First-principles data

CdCl2 [P-4m2] | PBE+D3(BJ) | calculated lowest direct band-gap energy E_dir: 2.943 eV; vs lab value: CdCl2 (R-3m): band gap = 6.4 eV (single crystal, near-normal-incidence reflectance)
Mg2SnSiN4 [I-4] | DFT (PBE) (remark: without LO-TO splitting) | highest optical phonon frequency at Γ: 749 cm⁻¹
W2MoTaN4 [P3m1], (11-20) surface, 4.3 Å film | SevenNet-0 (machine-learned potential) | surface energy per unit area: 1.66 J m⁻²
Al3GaSb4 [P-43m] | DFT (PBE) | V/N: 30.2 Å3/atom
CoNiSi2 [Pmc21], neutral Si vacancy (next to 2 Co, 4 Ni and 2 Si), 32-atom cell, from the pure elements | PET-OMat-S (machine-learned potential) | energy of formation: 2.46 eV
(1 1 0)-oriented B2 CaCd surface [Pm-3m], 16.0-Å-thick slab | PET-OMat-S (machine-learned potential) | surface energy per unit area: 0.52 J m⁻²
cubic SrF2 [Fm-3m], (111) surface, 13.3 Å film | HSE06 hybrid DFT | calculated bandgap: 8.25 eV
bcc Fe [Im-3m], (110) surface, 11.8 Å film | DFT (PBEsol) | WF: 4.94 eV; vs lab value: work function = 5.05 eV (bcc, single crystal, (110) face)
(1 0 0)-oriented Pb2SnSe2Te surface [Imm2], 4.4-Å-thick slab | DFT (PBEsol) | valence band maximum below the vacuum level: 4.56 eV
W2B [I4/mcm], molybdenum-on-tungsten substitution (Mo(W)), 1 in every 16 substituted | r2SCAN meta-GGA | density of states N(E) averaged over approximately EF ± 0.4 eV: 0.508 states/eV per atom
(0 1 0)-oriented TiGeSi surface [Fdd2], 6.5-Å-thick slab | DFT (PBEsol) | density of states N(E) averaged over approximately EF ± 0.2 eV: 0.975 states/eV per atom
rhombohedral BN, 2D sheet, 2L | HSE06 hybrid DFT (remark: doubtful) | valence band maximum below the vacuum level: 6.68 eV
(0 1 0)-oriented monoclinic ZrO2 surface, 7.8-Å-thick slab | DFT-LDA | valence band maximum below the vacuum level: 4.00 eV
Zr2N [P42/mnm], (001) surface, 4.9 Å film | DFT-LDA | WF: 2.97 eV
ZnSiN2 [P3m1], neutral vacant nitrogen site (Va(N)) (next to 1 Si), (0001) biaxial strain ε = -0.75% (indexed on the ordered crystal's axes), 36 atoms per cell, elemental reference states | SevenNet-l3i5 (machine-learned potential) | energy of formation: 1.06 eV
In2BP2As [I-4m2], neutral In-on-As antisite, 30-atom cell | DFT (PBE) (remark: doubtful) | density of states N(E) averaged over approximately EF ± 0.4 eV: 0.233 states/eV per atom